Simulation summary

* Li₂CdSiTe₄ (space group I4̄): HSE06@PBE theoretical smallest direct gap 2.465 eV
* Mg2SnGeO6 (space group R3): r2SCAN theoretical smallest direct gap 4.031 eV
* MgSiO₃ (space group Cm): HSE06@PBE theoretical smallest direct gap 3.612 eV; vs observed: MgSiO3 (enstatite, Pbca): band gap = 8.8 eV (300 K, normal-incidence specular reflectance)
* AlB₃N₂P₂ (space group Pmm2): GFN1-xTB (tight binding) (remark: doubtful: the gap is so narrow that the bands may be crossed or inverted) theoretical smallest direct gap 0.318 eV
* rock-salt SrS (space group Fm3̄m): PBEsol theoretical smallest direct gap 2.768 eV; vs observed: smallest direct gap = 4.83 eV (NaCl structure, 2 K, at X)
* Se (space group P3₁21): HSE06@PBE theoretical smallest direct gap 1.091 eV; vs observed: smallest direct gap = 1.95 eV (at an unstated temperature)
* chalcopyrite CuGaSe₂, at 4 GPa: PBEsol theoretical smallest direct gap 0.305 eV; vs observed: CuGaSe2 (I-42d) at ambient pressure: band gap = 1.63 eV
* Tl2Y2S3O (space group Pm), -1% biaxial strain in the (001) plane: HSE06@PBE theoretical smallest direct gap 2.482 eV
* magnesium aluminum nitride Mg₃Al₂N₄ (space group C2/c), +1.5% uniaxial strain along [001]: TPSS theoretical smallest direct gap 2.610 eV
* Zn₂SSe (space group P6₃mc): PBEsol0 theoretical smallest direct gap 3.015 eV
* scandium indium gallium oxide ScInGa₂O₆ (space group R3): HSEsol theoretical smallest direct gap 4.535 eV
* zirconium nickel antimonide Zr₃Ni₃Sb₄ (space group I4̄3d): HSEsol (remark: doubtful: the step to a band edge, which was taken from another method's bands, may not hold here) theoretical smallest direct gap 0.927 eV